Formula  Symmetry  Case  lab value  Theory  Remark  Result
Ca2ZnO3  Immm  -  -  DFT (r2SCAN)  doubtful  hole effective mass m_h* harmonically averaged over directions 1.185 m0
FeCo3Al2  P4/mmm  +1% [001] uniaxial strain  -  DFT (r2SCAN)  -  density of states within about 0.2 eV of the Fermi energy 0.245 states/eV per atom; electron spin polarization in an energy window around E_F 17.53 %; highest spin moment of any atom 3.124 μB
CuAg5As2S8  C2  -  -  r2SCANh  -  computed electronic band gap 1.41 eV
GeClI  Pnma  -  -  optB88-vdW  doubtful  hole effective mass m_h* harmonically averaged over directions 0.842 m0
Y3Lu3Al2N  Fmm2  -  -  PET-MAD-S 1.6 (machine-learned potential)  -  E_f -0.67 eV per atom
Ti2Ta2Nb2C3  C2/m  -  -  DFT (r2SCAN)  -  volume 13.7 Å3/atom
Mn4NiC2As  P-6m2  +1.6% biaxial strain parallel to (11-20)  -  mBEEF  -  density of states within about 0.2 eV of the Fermi energy 0.568 states/eV per atom; electron spin polarization in an energy window around E_F -43.46 %; highest spin moment of any atom 2.711 μB
Li2PtCl6  Fm-3m  -  -  OFR2  -  hole effective mass m_h* harmonically averaged over directions 2.061 m0
NaMgAsO4  I-4  -  -  TM  -  effective mass of electrons 0.46 m0
Ca2ZnNSb  P21/m  -  -  hybrid DFT (HSE06)  -  computed direct gap E_g,dir 1.446 eV
Cu5Co7  P3m1  -  -  DFT (PBEsol)  -  density of states within about 0.4 eV of the Fermi energy 0.871 states/eV per atom; electron spin polarization in an energy window around E_F -55.04 %; highest spin moment of any atom 1.660 μB
simple cubic Bi  -  -  Bi (R-3m): shear modulus 12.2 GPa (polycrystal, cast block, average over directions, torsion), Young's modulus 32 GPa (in tension), Poisson's ratio 0.33 (polycrystal, 295 K)  PET-OMAD-S (machine-learned potential)  -  G_H 20.62 GPa; Young's modulus (Voigt–Reuss–Hill average) 53.88 GPa; c11 124.5 GPa; c12 7.36 GPa; c44 8.40 GPa; Hill-averaged Poisson ratio 0.306
C26H20N2O4Te4  C2/c  -  -  rVV10  without LO-TO splitting  top zone-centre optical mode 3086 cm^-1
SnSi7C3Ge5  R3m  -  -  hybrid DFT (HSE06)  doubtful: it includes the strain energy of another functional's geometry  E_f 0.37 eV per atom
Sc4CoCu3  P4/mmm  under biaxial strain of -3.6% in the (001) plane, other dimensions fixed  -  hybrid DFT (HSE06)  doubtful  highest spin moment of any atom 1.410 μB
Ta4Hf5  P-3m1  -  -  DFT (r2SCAN)  -  E_f 0.17 eV per atom